* orthorhombic TlAgTe (Cmcm, No. 63): B1WC calculated energy gap 0.9 eV
* orthorhombic Pd<sub>4</sub>V<sub>5</sub>Ta (Cmmm, No. 65): DFT-PBEsol (remark: doubtful: it relaxed to a cell whose proportions differ from the given one's by over 8%) E<sub>f</sub> -0.2 eV per atom
* triclinic Tl<sub>2</sub>SiSe<sub>3</sub> (P-1, No. 2): DFT-r2SCAN lowest zone-center optical phonon frequency (negative if imaginary) 24.29 cm-1
* cubic perovskite OsBaO<sub>3</sub>, at 4 GPa: DFT-PBEsol electronic density of states near the Fermi level (within about 0.2 eV) 0.803 states/eV per atom
* orthorhombic W<sub>3</sub>Ti (Cmcm, No. 63): DFT-r2SCAN electronic density of states near the Fermi level (within about 0.2 eV) 0.823 states/eV per atom
* La2AgAuIn2Ga4 (C2), +1.6% biaxial strain in the (001) plane, other dimensions held: PET-OMat-S (machine-learned potential) (remark: without LO-TO splitting) highest phonon wavenumber at q = 0 (without LO–TO splitting) 205 cm-1
* Pd2Zn3 (R-3m): PET-MAD-S 1.6 (machine-learned potential) volume per atom 14 A^3/atom
* orthorhombic IrTi (Cmcm, No. 63): DFT-HSE06 volume per atom 15 A^3/atom; vs measured: IrTi (P4/mmm): volume = 14.74 Å³/atom (diffraction)
* 3R-niobium disulfide (R3m, No. 160), +1.5% shear strain between [11-20] and [1-100]: r2SCAN+D3(BJ) lowest zone-center optical phonon frequency (negative if imaginary) 218.5 cm-1
* ZrGeO4 (C2/m): DFT-r2SCAN (remark: without LO-TO splitting) highest phonon wavenumber at q = 0 (without LO–TO splitting) 923 cm-1; vs measured: ZrGeO4 (I41/a): highest zone-centre phonon = 802 cm⁻¹ (powder, Raman spectroscopy)
* monoclinic TiZrSr<sub>2</sub>O<sub>6</sub> (C2/m, No. 12), +1.6% biaxial strain in the (001) plane: DFT-r2SCAN energy relative to the unstrained structure 6.353 meV/atom, mean in-plane stress σ<sub>∥</sub> (positive = tensile) 4.854 GPa
* tetragonal PdPtAgTa (I-4m2, No. 119): DFT-PBEsol E<sub>f</sub> -0.3 eV per atom
* monoclinic NiPt<sub>2</sub>Fe (C2/m, No. 12): MS0 electronic density of states near the Fermi level (within about 0.4 eV) 0.684 states/eV per atom, spin polarisation in the vicinity of the Fermi level -54.01 %, largest atomic spin magnetic moment 3.265 μB
* RuIn3 (P42/mnm), +2.4% biaxial strain in the (110) plane: PET-OMat-S (machine-learned potential) directionally averaged lattice thermal conductivity κ<sub>L</sub> at 300 K 2.672 W m⁻¹ K⁻¹, lattice thermal conductivity perpendicular to the c axis at 300 K 2.824 W m⁻¹ K⁻¹, c-axis component of the lattice thermal conductivity tensor at 300 K 2.369 W m⁻¹ K⁻¹, lattice thermal conductivity (κ<sub>xx</sub> + κ<sub>yy</sub> + κ<sub>zz</sub>)/3 at 300 K with one isotope per element 2.680 W m⁻¹ K⁻¹; vs measured: unstrained RuIn3 (P42/mnm): thermal conductivity = 2 W/(m K) (polycrystal, 290 K, steady state); unstrained RuIn3 (P42/mnm): thermal conductivity = 5.5 W/(m K) (300 K, less the electrons' part, lattice part)
* orthorhombic W<sub>3</sub>Ge<sub>2</sub>Si<sub>4</sub> (C222, No. 21): DFT-HSE06 E<sub>f</sub> -0.1 eV per atom
* K4BeP2 (R-3m): DD-RSH-CAM calculated energy gap 2.5 eV